{"formula": "wurtzite beryllium oxide", "case": "applied [1-100]–[11-20] shear of +6.75%", "lab value": "unstrained BeO (wurtzite, P63mc): band gap = 10.59 eV", "xc": "HSE06 hybrid DFT", "calculated band gap Eg [eV]": 9.4}
{"formula": "SnO2", "sg": "Pnma", "lab value": "SnO2 (rutile, P42/mnm): band gap = 3.6 eV (single crystal)", "xc": "HSE06 hybrid DFT", "calculated band gap Eg [eV]": 2.7}
{"formula": "ceria (CeO2)", "sg": "#225", "case": "ε_[001] = -0.75%, uniaxial", "lab value": "unstrained CeO2 (cubic, Fm-3m): band gap = 3.2 eV", "xc": "M05", "calculated band gap Eg [eV]": 4.4}
{"formula": "sodium yttrium sulfide", "sg": "#164", "lab value": "NaYS2 (R-3m): band gap = 4.01 eV (doped, band edge in photoluminescence excitation)", "xc": "HSE06 hybrid DFT", "calculated band gap Eg [eV]": 3.3}
{"formula": "LaRu2GeP", "sg": "I4mm", "case": "+2% biaxial strain in the (001) plane, other dimensions held", "xc": "BLYP", "calculated band gap Eg [eV]": 0.0}
{"formula": "WRu2Zn", "sg": "#123", "xc": "optB86b-vdW", "calculated band gap Eg [eV]": 0.0}
{"formula": "BaPbSSe", "sg": "R3m", "xc": "WC", "calculated band gap Eg [eV]": 1.6}
{"formula": "Zr3GeO8", "sg": "#121", "case": "applied [001]–[110] shear of +1.5%", "xc": "DFT (PBEsol)", "calculated band gap Eg [eV]": 4.1}
{"formula": "TiZr3N4", "sg": "#47", "xc": "LDA (VWN)", "calculated band gap Eg [eV]": 0.0}
{"formula": "In4AlP5", "sg": "#119", "lab value": "Al0.2In0.8P (P63mc): band gap = 1.8 eV (nanostructure, 300 K, broad cathodoluminescence peak assigned to the shell)", "xc": "HSE06 hybrid DFT", "calculated band gap Eg [eV]": 1.8}
{"formula": "Cs2LiTlCl6", "sg": "#225", "case": "+0.5% isotropic strain within the (001) plane", "xc": "HISS", "calculated band gap Eg [eV]": 3.4}
{"formula": "SrCa3Ag6Al2", "sg": "R3m", "xc": "HSE06 hybrid DFT", "calculated band gap Eg [eV]": 0.0}
{"formula": "In2CO", "sg": "#166", "xc": "DFT-LDA", "calculated band gap Eg [eV]": 0.0}
{"formula": "alpha-PbF2", "sg": "Pnma", "lab value": "PbF2 (CaF2 type, Fm-3m): band gap = 5.0 eV (approximate)", "xc": "RS-DDH", "calculated band gap Eg [eV]": 6.4}
{"formula": "BaAgP", "sg": "P-6m2", "case": "-4.5% uniaxial strain along [0001], other dimensions held", "xc": "DFT (PBEsol)", "remark": "doubtful: the gap is so narrow that the bands may be crossed or inverted", "calculated band gap Eg [eV]": 0.1}
{"formula": "HfZrS4", "sg": "#10", "case": "-2.4% isotropic strain within the (001) plane", "xc": "r²SCANh", "calculated band gap Eg [eV]": 1.5}